formula  space group  system  lab value  functional  remark  result
InAsAl₂P₄  P3m1  -  -  PET-MAD-S 1.6 (machine-learned potential)  -  lowest optical phonon at the zone centre (negative if imaginary) 53.82 cm⁻¹
zinc metasilicate  R32  -  -  GGA-PBEsol  -  lowest optical phonon at the zone centre (negative if imaginary) 87.16 cm⁻¹
Hg₂BeTe₃  P3m1  -  -  MACE-MPA-0 (machine-learned potential)  -  lowest optical phonon at the zone centre (negative if imaginary) 21.42 cm⁻¹
Ge₂SnN₄  Pm  -  -  PET-OMat-S (machine-learned potential)  -  lowest optical phonon at the zone centre (negative if imaginary) 79.32 cm⁻¹
MoWO₆  P4mm  biaxial ε_∥ = -2.4%, (001) plane  -  SevenNet-0 (machine-learned potential)  -  lowest optical phonon at the zone centre (negative if imaginary) -131.3 cm⁻¹
GaAlN₂  P3m1  +3% (0001) biaxial strain, out-of-plane dimension fixed  Al0.5Ga0.5N (alloy, P63mc): electronic permittivity = 4.4 (film, in the basal plane, infrared ellipsometry)  GGA-PBEsol  -  lowest optical phonon at the zone centre (negative if imaginary) 86.44 cm⁻¹; mean electronic relative permittivity 5.396; long-wavelength refractive index (mean over directions) 2.323; birefringence (extraordinary less ordinary index) 0.013
nickel disilicide  Fm-3m  -3% uniaxial deformation along [001], cell otherwise fixed  -  GGA-PBEsol  -  lowest optical phonon at the zone centre (negative if imaginary) 326.6 cm⁻¹
lanthanum silver oxysulfide  P3m1  +1.6% (0001) biaxial strain, out-of-plane dimension fixed  -  GGA-PBE  -  lowest optical phonon at the zone centre (negative if imaginary) 23.15 cm⁻¹
titanium orthosilicate  Cmmm  biaxial ε_∥ = -1.5%, (010) plane  -  GGA-PBEsol  -  lowest optical phonon at the zone centre (negative if imaginary) 139.9 cm⁻¹
Na₃Y₃Se₅S  Cm  at 4 GPa  -  r²SCAN  -  lowest optical phonon at the zone centre (negative if imaginary) 87.71 cm⁻¹; mean electronic relative permittivity 5.522; long-wavelength refractive index (mean over directions) 2.350
HgZnS2  R3m  +1% biaxial strain in the (0001) plane  -  PET-OMat-S (machine-learned potential)  -  lowest optical phonon at the zone centre (negative if imaginary) 42.89 cm⁻¹
PdNi₃SiGe₃  Pm  -  -  MACE-MPA-0 (machine-learned potential)  -  lowest optical phonon at the zone centre (negative if imaginary) 99.16 cm⁻¹
TiInN2  C2/m  -  -  MACE-MPA-0 (machine-learned potential)  -  lowest optical phonon at the zone centre (negative if imaginary) 88.69 cm⁻¹
MoW2S9  Cmmm  -  -  GGA-PBEsol  -  lowest optical phonon at the zone centre (negative if imaginary) -134.3 cm⁻¹
Ge5SiN8  F-43m  -  -  PET-MAD-S 1.6 (machine-learned potential)  -  lowest optical phonon at the zone centre (negative if imaginary) 152.8 cm⁻¹
Sc₅GaN₆  P-6m2  -  -  r²SCAN  -  lowest optical phonon at the zone centre (negative if imaginary) 130.4 cm⁻¹
WSeTe  -  isolated sheet, in-plane ε_xx = ε_yy = +4.5%  -  Stillinger-Weber (force field)  -  lowest optical phonon at the zone centre (negative if imaginary) 129.8 cm⁻¹
Nb3TaO8  Cmmm  -  -  SevenNet-0 (machine-learned potential)  -  lowest optical phonon at the zone centre (negative if imaginary) 63.56 cm⁻¹
cubic strontium titanium trioxide  Pm-3m  -3% uniaxial deformation along [001], cell otherwise fixed  unstrained SrTiO3 (Pm-3m): electronic permittivity = 5.8 (powder, infrared reflectivity fit)  LDA  -  lowest optical phonon at the zone centre (negative if imaginary) -98.61 cm⁻¹; mean electronic relative permittivity 6.277
hexagonal-diamond germanium  -  under uniaxial strain of -1% in the [11-20] direction  -  Tersoff (force field)  -  lowest optical phonon at the zone centre (negative if imaginary) 111.3 cm⁻¹
Ru2NbN3  P-3m1  -  -  SevenNet-0 (machine-learned potential)  doubtful: it relaxed to a cell whose proportions differ from the given one's by over 8%  lowest optical phonon at the zone centre (negative if imaginary) -76.13 cm⁻¹
ThAu₂  P6/mmm  -  -  GGA-PBEsol  -  lowest optical phonon at the zone centre (negative if imaginary) 65.89 cm⁻¹
SrPbAsBr  Pmm2  -  -  PBE+D3(BJ)  -  lowest optical phonon at the zone centre (negative if imaginary) -30.22 cm⁻¹
LaScSi  I4/mmm  -  -  PET-OMAD-S (machine-learned potential)  -  lowest optical phonon at the zone centre (negative if imaginary) 92.26 cm⁻¹